[DFT (LDA)] Ag₂PdO₂ [Immm], (010) slab, 11.4-Å-thick slab: work function = 5.30 eV
[DFT-PBE] Ge₃C [P6̄m2], (112̄0) slab, 3.6-Å-thick slab (remark: doubtful): density of states within about 0.2 eV of the Fermi level = 0.393 states/eV per atom
[r2SCAN+D3(BJ)] Al₂AsP [P4̄m2]: energy of mixing from AlAs and AlP in the F-43m structure = 6.648 meV/atom
[DFT-r2SCAN] W₂Mo, film with its surfaces parallel to the (001) planes, ≈14 Å thick, W → Ru substitution at the outermost W sites: work function = 4.32 eV
[DFT-PBEsol] Al6PAs4Sb [P3m1], neutral As vacancy (site 3 of 4), 48-atom cell, from the pure elements (remark: doubtful: it includes the strain energy of another functional's geometry): formation energy = 3.90 eV
[DFT-PBE] Au₂AlGa₃ [Pn3̄m]: density = 8.905 g/cm³, mean distance to the nearest neighbour = 2.672 Å, lattice constant a = 6.171 Å, mean distance from Ga to its 4 nearest neighbours = 2.672 Å, mean distance from Al to its 4 nearest neighbours = 2.672 Å
[DFT (LDA)] MnZnS₂ [P4/mmm]: density of states within about 0.2 eV of the Fermi level = 0.418 states/eV per atom, mean Fermi velocity = 5.501 10⁵ m/s, spin polarisation near the Fermi level = -28.58 %, shear modulus (Hill average) = 52.32 GPa, Young's modulus (Hill average) = 131.3 GPa, elastic constant C11 = 161.3 GPa
[PBE+D3(BJ)] In2GaAlSb3As [Amm2]: formation energy = -0.11 eV/atom
[DFT (LDA)] zinc-blende ZnSe: volume = 21.8 Å³/atom [expt.: volume = 22.55 Å³/atom (diffraction)]
[DFT-PBE] MgZnF4, (100) film, about 13 Å thick ({110} on the underlying tetragonal axes): electron affinity = 4.67 eV
[DFT-PBEsol] HfGeSnSiO₈ [I4̄m2]: hole mass (harmonic mean over directions) = 1.583 m_e
[DFT-PBE] Hf₃ZrN₄ [Pm3̄m], substitutional tantalum on the zirconium site, 1 of 4 replaced (remark: doubtful): density of states within about 0.4 eV of the Fermi level = 0.307 states/eV per atom
[PBE+D3(BJ)] Na2S [Fm-3m], (110) surface, 20.3 Å film: electron affinity = 2.24 eV
[DFT-r2SCAN] TlSe-type TlInTe₂, (101) slab, 10.9-Å-thick slab: electron affinity = 3.94 eV
[DFT-r2SCAN] wilkmanite (Ni₃Se₄), substitutional sulfur on the selenium site (5-fold site), 25% S substitution: lattice constant a = 11.84 Å, lattice constant b = 3.545 Å, lattice constant c = 6.085 Å, mean distance from the doped site to its 5 nearest neighbours = 2.384 Å, change in volume per atom = -3.857 %
[LAK] LiInTe2 [P3m1], neutral In-on-Te antisite (next to 3 In and 1 Li), 36-atom cell, from the pure elements (remark: doubtful: it includes the strain energy of another functional's geometry): formation energy = 2.11 eV
[HSE06@PBE] cubic Rb₂S, (111) slab, 13.6-Å-thick slab: ionization potential = 3.64 eV
[DFT-PBEsol] Zn₄S₃O [P3m1]: formation energy = -0.89 eV/atom
[DFT-PBEsol] Mn₃Pd₂Au [Cmmm], (010) slab, 12.0-Å-thick slab: density of states within about 0.2 eV of the Fermi level = 0.654 states/eV per atom, spin polarisation near the Fermi level = -67.97 %, largest spin moment on one atom = 4.114 μB
[DFT-PBEsol] Li2AuGa [F-43m], (110) surface, 4.4 Å film: density of states within about 0.2 eV of the Fermi level = 0.286 states/eV per atom
[r2SCAN+D3(BJ)] MgZnCl4 [P-4m2], Al substituting for Mg, 1 in 4: lattice constant a = 3.781 Å, lattice constant c = 10.42 Å, mean distance from the doped site to its 4 nearest neighbours = 2.401 Å, change in volume per atom = 0.786 %
[DFT (LDA)] TiSiO₄ [Cmmm]: bulk modulus = 275 GPa
[DFT-PBEsol] WGeSi [Cm], (010) slab, 6.9-Å-thick slab: surface energy = 2.19 J/m2
[RPBE] NiZnGaBi [P3m1] (remark: doubtful: it includes the strain energy of another functional's geometry): formation energy = 0.12 eV/atom